Calculated properties

[GGA-PBEsol] Rb2BaZn2S4 in P-1, P-1 chemical order, 50% hetero-pairs: formation energy = -1.22 eV/atom
[HSE] UNi2Sn in Fm-3m: bulk modulus = 131 GPa
[HSE] K2HgGeSe4 in I-42m: lattice constant a = 8.121 Å, lattice constant c = 6.932 Å, density = 4.847 g/cm³, mean distance to the nearest neighbour = 2.672 Å
[GGA-PBEsol] Zr3Pd5 in P4/mmm, at the lattice parameters of Ti3Pd5: density of states within about 0.2 eV of the Fermi level = 0.544 states/eV per atom
[r²SCAN] HfPdCoGa in F-43m: elastic constant C12 = 143.5 GPa, elastic constant C44 = 86.43 GPa, largest spin moment on one atom = 1.654 μB, Poisson's ratio (Hill average) = 0.343, longitudinal speed of sound in a polycrystal = 4.614 km/s, transverse speed of sound in a polycrystal = 2.253 km/s
[r²SCAN-L] BaOsF6 in R-3: largest spin moment on one atom = 1.568 μB
[r²SCAN+D3(BJ)] α-tetrathiafulvalene (C6H4S4) in P2_1/c, P = 1 GPa: volume = 12.7 Å³/atom [experiment: C6H4S4 (P21/c) at ambient pressure: volume 13.85 Å³/atom (98 K, diffraction)]
[rev-vdW-DF2] K2TiN2 in P-3m1, -1.2% (0001) biaxial strain: volume = 17.8 Å³/atom
[GGA-PBEsol] AgNi2Sn4 in R-3m: formation energy = -0.21 eV/atom
[r²SCAN+D3(BJ)] HfSnSe4 in P-3m1, +2% (0001) biaxial strain: volume = 26.5 Å³/atom
[GGA-PBEsol] NbCr8 in I4/mmm: volume = 11.9 Å³/atom
[MACE-MPA-0 (machine-learned potential)] InB4PSb4 in I-4: volume = 19.3 Å³/atom